Calculated properties

NiSn (Cmcm) | HSE06 | formation energy: -0.19 eV per atom; vs measured: NiSn (phase not stated): formation enthalpy -62.7 kJ/mol (298 K)
Sn3Ge11 (R3m) | PBEsol | formation energy: 0.04 eV per atom
Nb4InC2O (P-6m2) | PBEsol | formation energy: -0.88 eV per atom
CaIn4Bi2 (C2/m) | WC | formation energy: -0.23 eV per atom
MgSiSe3 (R-3) | HSE06 | formation energy: -0.69 eV per atom
FePt (Pmma) | PET-OMat-S (machine-learned potential) | formation energy: -0.21 eV per atom; vs measured: FePt (P4/mmm): formation enthalpy -45.9 kJ/mol (give or take 0.02)
ordered Sn0.6Si0.2Ge0.2 (R3m) | r2SCAN+D3(BJ)-ATM | formation energy: 0.10 eV per atom
TiNi4Al5 (P4/mmm) | rSCAN | formation energy: -0.64 eV per atom
GaAl2BSb4 (R3m) | HSE06 (remark: doubtful: it includes the strain energy of another functional's geometry) | formation energy: 0.02 eV per atom
BaAu2SiTe3Se (Cm) | PBEsol | formation energy: -0.49 eV per atom
ordered Ta0.6Nb0.4 (I4/mmm) | r2SCAN | formation energy: 0.01 eV per atom
ordered Mg0.6Zn0.4S0.6Se0.4 (Cm) | MACE-MPA-0 (machine-learned potential) | formation energy: -1.10 eV per atom
AlB4P3As2 (R3m) | revTPSS (remark: doubtful: it includes the strain energy of another functional's geometry) | formation energy: -0.13 eV per atom
InBrCl2 (P1) | rVV10 | formation energy: -1.22 eV per atom
Li4CuNBrCl (Imm2) | SCAN+rVV10 | formation energy: -1.20 eV per atom
ordered MoS0.5Se1.25Te0.25 (P3m1) | HSE06 (remark: doubtful: it includes the strain energy of another functional's geometry) | formation energy: -0.43 eV per atom
V4GaSn (P4/mmm) | HSE06 | formation energy: -0.22 eV per atom
Ca3Mg3Ga2 (P-62m) | r2SCAN+D3(BJ) (remark: doubtful: it includes the strain energy of another functional's geometry) | formation energy: -0.24 eV per atom
Al4NAs2P (R3m) | r2SCAN+SOC | formation energy: -0.59 eV per atom
HfNbZnC (P-3m1) | r2SCAN | formation energy: -0.52 eV per atom
Tl2PbCl6 (P-3m1) | r2SCAN+rVV10 (remark: doubtful: it relaxed to a cell whose proportions differ from the given one's by over 8%) | formation energy: -1.08 eV per atom
BaLiSn (P6_3/mmc) | HSE06 | formation energy: -0.48 eV per atom
CaTl2Cl4 (C2/m) | SevenNet-l3i5 (machine-learned potential) | formation energy: -1.65 eV per atom
La2InSi2 (Immm) | r2SCAN | formation energy: -0.71 eV per atom
Ca2MgSe3 (P-3m1) | LDA | formation energy: -1.83 eV per atom
NbW2RuC4 (Cmm2) | r2SCAN | formation energy: -0.13 eV per atom
La4Pb3SiO4 (I4mm) | GAM | formation energy: -1.72 eV per atom
CuHg2GaTe2S2 (C2) | optPBE-vdW | formation energy: -0.27 eV per atom
ZnLaYAl (F-43m) | AM05 | formation energy: -0.33 eV per atom
Ra2YAsO6 (Fm-3m) | BEEF-vdW | formation energy: -2.56 eV per atom
Sc4S3O4 (Amm2) | SCAN+rVV10 | formation energy: -3.10 eV per atom
TiPdGe (F-43m) | r2SCAN | formation energy: -0.68 eV per atom